First-principles data

Calculations on CaSeO<sub>4</sub> [#63] with MACE-MPA-0 (machine-learned potential) yield a mean atomic volume of 14.7 A^3/atom. With PET-OMAD-S (machine-learned potential), we obtain for FeB-type TiSi [Pnma] (+1.2% biaxial strain in the (100) plane) a mean atomic volume of 14.7 A^3/atom. Calculations on AgLiCl<sub>2</sub> [#166] (-0.8% strain applied along the [1-100] axis) with optB88-vdW yield a mean atomic volume of 19.6 A^3/atom. Calculations on Ga<sub>3</sub>Te<sub>2</sub>S [#164] (P-3m1 site ordering, fraction of unlike pairs = 17%) with r²SCAN yield a mean atomic volume of 22.8 A^3/atom. Calculations on ordered WSe<sub>0.5</sub>Te<sub>1.5</sub> [#156] with PBE+D3(BJ) yield a mean atomic volume of 23.1 A^3/atom. With LAK, we obtain for anti-CdI2-type Ag<sub>2</sub>O (+1.5% (0001) biaxial strain) a mean atomic volume of 15.9 A^3/atom. Experiment gives unstrained Ag2O (Pn-3m) a volume of 17.98 Å³/atom (diffraction). Calculations on monoclinic KO<sub>3</sub>Cl with GGA-PBEsol yield a mean atomic volume of 17.2 A^3/atom. In experiments on it, the volume is 17.05 Å³/atom (diffraction). Calculations on HfS<sub>2</sub> [#194] with r²SCAN+rVV10 yield a mean atomic volume of 22.2 A^3/atom. Calculations on ordered Zr<sub>0.25</sub>Ti<sub>0.75</sub>N [#65] with PET-OMat-S (machine-learned potential) yield a mean atomic volume of 10.3 A^3/atom. Calculations on Cd<sub>3</sub>Pd<sub>3</sub>P<sub>2</sub> [#6] with GGA-PBEsol yield a mean atomic volume of 17.4 A^3/atom. Calculations on ZnSiN<sub>2</sub> [#156] with GGA-PBE yield a mean atomic volume of 10.8 A^3/atom. With GGA-PBE, we obtain for Zn<sub>2</sub>Cd<sub>2</sub>S<sub>3</sub>Se [#156] a mean atomic volume of 24.0 A^3/atom.